Computed values

PBE run on Be12Pt (No. 139), uniaxial ε_[001] = +2.25%, ε_⊥ = 0 (remark: without LO-TO splitting) finished: top zone-centre optical mode = 806 cm⁻¹
PBE run on CsBe2BO3F2 (No. 155) (remark: without LO-TO splitting) finished: top zone-centre optical mode = 1256 cm⁻¹
PBE run on LiInO2 (I41/amd), -2% uniaxial strain along [001] (remark: without LO-TO splitting) finished: top zone-centre optical mode = 514 cm⁻¹
PET-OMat-S (machine-learned potential) run on Mn2Fe5NiB4 (No. 6) (remark: without LO-TO splitting) finished: top zone-centre optical mode = 552 cm⁻¹
PBEsol run on BeZnO2 (No. 12) (remark: without LO-TO splitting) finished: top zone-centre optical mode = 1038 cm⁻¹
PBEsol run on Ga7BP8 (No. 6) (remark: without LO-TO splitting) finished: top zone-centre optical mode = 634 cm⁻¹
MACE-MPA-0 (machine-learned potential) run on ZrN (zirconium mononitride) (No. 225), same cell size and shape as NbN (remark: without LO-TO splitting) finished: top zone-centre optical mode = 517 cm⁻¹
PBE run on rock-salt hafnium mononitride (remark: without LO-TO splitting) finished: top zone-centre optical mode = 490 cm⁻¹
MACE-MPA-0 (machine-learned potential) run on Co2RuSi (No. 225) (remark: without LO-TO splitting) finished: top zone-centre optical mode = 220 cm⁻¹
PET-OMat-S (machine-learned potential) run on HfSiO4 (I41/amd), +3.38% shear strain between [100] and [001] (remark: without LO-TO splitting) finished: top zone-centre optical mode = 994 cm⁻¹; vs expt.: unstrained HfSiO4 (I41/amd): highest zone-centre phonon = 1022 cm⁻¹ (powder, Raman spectroscopy)
PBE run on ordered Cd0.25Zn0.75S0.75Se0.25 (No. 8), +1.6% isotropic strain within the (001) plane (remark: without LO-TO splitting) finished: top zone-centre optical mode = 299 cm⁻¹
PBE run on AuHO2, sheet (remark: doubtful; without LO-TO splitting) finished: top zone-centre optical mode = 1626 cm⁻¹